Mg5Ag6Al (C2/m), neutral Al-on-Ag antisite (next to 6 Ag, 1 Al and 7 Mg), 24-atom cell / WC / electronic density of states near the Fermi level (within about 0.4 eV) 0.280 states/eV per atom
Mn$_3$VTe$_8$, Cr-for-Mn substitution (Cr$_{Mn}$) in a sheet, sublattice concentration 1/9 / DFT (r2SCAN) / electronic density of states near the Fermi level (within about 0.4 eV) 0.386 states/eV per atom / spin polarization around the Fermi energy 64.71 % / largest atomic spin magnetic moment 3.616 μ_B
CuO (#131), Br-for-O substitution (BrO), sublattice concentration 1/16 / MGGAC / electronic density of states near the Fermi level (within about 0.4 eV) 0.563 states/eV per atom
ordered Hf$_{0.25}$Zr$_{0.75}$Co (#47) / r²SCAN+rVV10 / electronic density of states near the Fermi level (within about 0.4 eV) 1.105 states/eV per atom
hexagonal VB$_2$, Ni-for-vanadium substitution (Ni$_{V}$), sublattice concentration 1/8 / LAK / electronic density of states near the Fermi level (within about 0.4 eV) 0.367 states/eV per atom
Cu$_3$AgLa$_2$As$_4$ (#115), neutral As monovacancy (VAs) (site 1 of 3), 30-atom simulation cell / hybrid DFT (HSE06) / electronic density of states near the Fermi level (within about 0.4 eV) 0.158 states/eV per atom
Si$_4$C$_3$Ge (#31), As-for-C substitution (AsC) (site 1 of 3), sublattice concentration 1/12 / hybrid DFT (HSE06) / electronic density of states near the Fermi level (within about 0.4 eV) 0.107 states/eV per atom
GdCdGa (P31m) / DFT (r2SCAN) / electronic density of states near the Fermi level (within about 0.4 eV) 0.276 states/eV per atom / spin polarization around the Fermi energy 15.12 % / largest atomic spin magnetic moment 7.122 μ_B
TiCoCuSe$_4$ (#74) / DFT (r2SCAN) / electronic density of states near the Fermi level (within about 0.4 eV) 0.381 states/eV per atom
NbW3Se5Te3 (P3m1), neutral Li interstitial, 36-atom cell / rVV10 (remark: doubtful: the cell isn't fully relaxed) / electronic density of states near the Fermi level (within about 0.4 eV) 0.373 states/eV per atom
Al$_{12}$W$_2$NbTi (#47) / hybrid DFT (HSE06) / electronic density of states near the Fermi level (within about 0.4 eV) 0.258 states/eV per atom
AuNi$_2$Sc (#123), neutral Au monovacancy (VAu), 32-atom simulation cell / MS0 (remark: doubtful) / electronic density of states near the Fermi level (within about 0.4 eV) 0.206 states/eV per atom
Bi$_2$Ag$_2$Ba (#2), Pb-for-Ag substitution (PbAg) (6-fold site), sublattice concentration 1/12 / HISS / electronic density of states near the Fermi level (within about 0.4 eV) 0.249 states/eV per atom
Ti$_3$Ta$_2$Zr$_3$Si$_8$ (#6), neutral Ta monovacancy (VTa) (site 2 of 2), 32-atom simulation cell / DFT (PBEsol) / electronic density of states near the Fermi level (within about 0.4 eV) 0.417 states/eV per atom
SnIrZr (#190), Pt-for-Ir substitution (PtIr) (10-fold site), sublattice concentration 1/12 / r²SCAN+rVV10 / electronic density of states near the Fermi level (within about 0.4 eV) 0.319 states/eV per atom
NbCs$_2$Cl$_4$Br$_2$ (#139) / DFT (PBEsol) / electronic density of states near the Fermi level (within about 0.4 eV) 0.807 states/eV per atom / Voigt–Reuss–Hill shear modulus 6.49 GPa / Young's modulus (Voigt–Reuss–Hill average) 16.50 GPa / elastic stiffness constant C$_{11}$ 22.83 GPa / elastic stiffness constant C$_{12}$ 5.83 GPa / elastic stiffness constant C$_{13}$ 8.50 GPa
Y$_8$MgS$_4$ (#87) / DFT (PBEsol) / electronic density of states near the Fermi level (within about 0.4 eV) 0.763 states/eV per atom / Voigt–Reuss–Hill shear modulus 34.03 GPa / Young's modulus (Voigt–Reuss–Hill average) 86.18 GPa / elastic stiffness constant C$_{11}$ 96.98 GPa / elastic stiffness constant C$_{12}$ 42.49 GPa / elastic stiffness constant C$_{13}$ 38.97 GPa
Mn23C6 (Fm-3m), Pt substituting for Mn (3-fold site), 1 in 23 / DFT (LDA) (remark: doubtful) / electronic density of states near the Fermi level (within about 0.4 eV) 1.248 states/eV per atom / spin polarization around the Fermi energy 0.55 % / total spin moment m$_s$ of the cell 4.248 μ_B / largest atomic spin magnetic moment 0.871 μ_B
VIr3 (Pm-3m), Nb substituting for V, 1 in 8 / DFT (r2SCAN) / electronic density of states near the Fermi level (within about 0.4 eV) 0.553 states/eV per atom
Al$_2$Cu$_2$Ni (#160) / DFT (r2SCAN) / electronic density of states near the Fermi level (within about 0.4 eV) 0.475 states/eV per atom
NbTa$_2$Hf$_3$N$_6$ (#156), neutral Nb antisite on the Hf site (NbHf) (site 2 of 3), 48-atom simulation cell / DFT (PBEsol) / electronic density of states near the Fermi level (within about 0.4 eV) 0.293 states/eV per atom
ZnPd$_6$Ta (#123) / hybrid DFT (HSE06) / electronic density of states near the Fermi level (within about 0.4 eV) 0.249 states/eV per atom
SnGa$_3$Ni$_4$Sr$_2$ (#21), Hg-for-Ga substitution (HgGa) (4-fold site), sublattice concentration 1/9 / DFT (PBEsol) / electronic density of states near the Fermi level (within about 0.4 eV) 0.590 states/eV per atom
L21 AlFeCo$_2$ / optB86b-vdW / electronic density of states near the Fermi level (within about 0.4 eV) 0.509 states/eV per atom / spin polarization around the Fermi energy -16.34 % / largest atomic spin magnetic moment 2.678 μ_B; vs experimental value: CoFe0.5Al0.5 (Pm-3m): ordered moment = 2.68 μB (film, 10 nm, for Fe, 300 K, XMCD sum rules)
Ti5Si3 (P63/mcm), Ni substituting for Ti (15-fold site), 1 in 20 / DFT (r2SCAN) / electronic density of states near the Fermi level (within about 0.4 eV) 0.683 states/eV per atom
ordered Sn$_{0.125}$Ge$_{0.875}$ (#44), neutral Ge monovacancy (VGe) (site 5 of 7), 32-atom simulation cell / DFT (LDA) / electronic density of states near the Fermi level (within about 0.4 eV) 0.197 states/eV per atom
Al$_5$BN$_3$As$_3$ (#156), P-for-N substitution (PN) (site 1 of 3), sublattice concentration 1/12 / r²SCAN+rVV10 / electronic density of states near the Fermi level (within about 0.4 eV) 0.076 states/eV per atom
VO (#129) / vdW-DF-cx / electronic density of states near the Fermi level (within about 0.4 eV) 0.758 states/eV per atom
Y3Ag2Si4 (C2/m) / optPBE-vdW / electronic density of states near the Fermi level (within about 0.4 eV) 0.382 states/eV per atom
RhCu5 (Cmmm), neutral Rh vacancy, 36-atom cell / r²SCAN+SOC / electronic density of states near the Fermi level (within about 0.4 eV) 0.470 states/eV per atom
Sn$_2$NbSe$_6$ (#12) / r²SCAN+D3(BJ) / electronic density of states near the Fermi level (within about 0.4 eV) 0.276 states/eV per atom
alpha-ThSi2-type CaSi$_2$ / hybrid DFT (HSE06) / electronic density of states near the Fermi level (within about 0.4 eV) 0.236 states/eV per atom